crystal & symmetry & expt. & theory & result \\
\hline
Ca(OH)Cl & P3m1 & - & r2SCAN+rVV10 & calculated minimum vertical gap between the valence and conduction bands 5.90 eV \\
rhombohedral Tl3TeO3F3 & R3m & - & HSE06 & calculated minimum vertical gap between the valence and conduction bands 4.09 eV; calculated E_gap with SO coupling 3.91 eV; calculated minimum vertical band gap in the presence of SOC 4.02 eV \\
CrAsS3 & Pnma & - & HSE06 & calculated minimum vertical gap between the valence and conduction bands 1.76 eV \\
rhombohedral KLiAl2Cl8 & R-3 & - & HSE06 & calculated minimum vertical gap between the valence and conduction bands 7.01 eV; calculated E_gap with SO coupling 6.95 eV \\
Li2PbCeCl8 & P-1 & - & HSE06 & calculated minimum vertical gap between the valence and conduction bands 2.19 eV; calculated E_gap with SO coupling 2.01 eV; calculated minimum vertical band gap in the presence of SOC 2.04 eV \\
monoclinic C7H7NS5 & P2_1/c & - & r2SCAN+rVV10 & calculated minimum vertical gap between the valence and conduction bands 2.13 eV \\
monoclinic Sr2CoO3Cl & P2_1/m & - & HSE06 & calculated minimum vertical gap between the valence and conduction bands 2.92 eV \\
orthorhombic ZrGeSeS3 & Cmc2_1 & - & HSE06 & calculated minimum vertical gap between the valence and conduction bands 1.34 eV; calculated E_gap with SO coupling 1.22 eV \\
monoclinic C7H8BrNO2S & P2_1/c & - & HSE06 & calculated minimum vertical gap between the valence and conduction bands 4.82 eV; calculated E_gap with SO coupling 4.80 eV \\
triclinic C7H5LaO7S & P-1 & - & HSE06 & calculated minimum vertical gap between the valence and conduction bands 4.25 eV; calculated E_gap with SO coupling 4.26 eV \\
H9Si3N & P-1 & - & HSE06 & calculated minimum vertical gap between the valence and conduction bands 5.65 eV; calculated E_gap with SO coupling 5.24 eV \\
Cu3ZnMn4O12 & Im-3 & - & HSE06 & calculated minimum vertical gap between the valence and conduction bands 1.99 eV \\
tetragonal zinc tin antimonide & P-4m2 & ZnSnSb2 (I-42d): band gap 0.4 eV; ZnSnSb2 (chalcopyrite, I-42d): band gap 0.4 eV & HSE06 & calculated minimum vertical gap between the valence and conduction bands 0.28 eV; calculated E_gap with SO coupling 0.00 eV \\
trigonal KLiFe2Br8 & P-3 & - & HSE06 & calculated minimum vertical gap between the valence and conduction bands 3.02 eV \\
rhombohedral K2Be2AmF8 & R-3m & - & HSE06 & calculated minimum vertical gap between the valence and conduction bands 2.48 eV \\
monoclinic C6H14O9 & C2/c & - & HSE06 & calculated minimum vertical gap between the valence and conduction bands 7.00 eV; calculated E_gap with SO coupling 6.95 eV \\
tetragonal Ba6Zn6ZrS14 & I4/mcm & - & HSE06 & calculated minimum vertical gap between the valence and conduction bands 2.66 eV; calculated E_gap with SO coupling 2.61 eV \\
rhombohedral LiZn4P3 & R-3m & - & HSE06 & calculated minimum vertical gap between the valence and conduction bands 1.82 eV; calculated E_gap with SO coupling 1.13 eV \\
Na2EuSiO4 & I-42m & - & HSE06 & calculated minimum vertical gap between the valence and conduction bands 2.95 eV \\
monoclinic XeF3 & P2_1/c & - & HSE06 & calculated minimum vertical gap between the valence and conduction bands 4.72 eV; calculated E_gap with SO coupling 4.26 eV; calculated minimum vertical band gap in the presence of SOC 4.30 eV \\
tetragonal KAuO & I4/mmm & - & HSE06 & calculated minimum vertical gap between the valence and conduction bands 3.03 eV; calculated E_gap with SO coupling 2.62 eV; calculated minimum vertical band gap in the presence of SOC 2.71 eV \\
monoclinic Na2USb2S6 & C2/m & - & HSE06 & calculated minimum vertical gap between the valence and conduction bands 2.16 eV \\
cubic ordered Ga0.75Al0.25N & P-43m & Ga0.75Al0.25N (alloy): optical gap 4.2 eV (film, nanostructure, 10 K, approximate absorption edge, waveguide layer in GaN quantum dot heterostructure, photoluminescence excitation); Ga0.75Al0.25N (alloy, P63mc): band gap 3.95 eV (film, 106 nm, 300 K, spectroscopic ellipsometry) & GW (G0W0@r2SCAN) & calculated minimum vertical gap between the valence and conduction bands 4.02 eV; renormalisation factor Z at the valence-band maximum 0.79; renormalisation factor Z at the conduction-band minimum 0.82; calculated E_gap with SO coupling 4.01 eV; calculated minimum vertical band gap in the presence of SOC 4.01 eV \\
monoclinic silver bismuthate & C2/m & AgBiO3 (R-3): optical gap 0.8 eV (diffuse reflectance) & HSE06 & calculated minimum vertical gap between the valence and conduction bands 0.18 eV; calculated E_gap with SO coupling 0.17 eV; calculated minimum vertical band gap in the presence of SOC 0.18 eV \\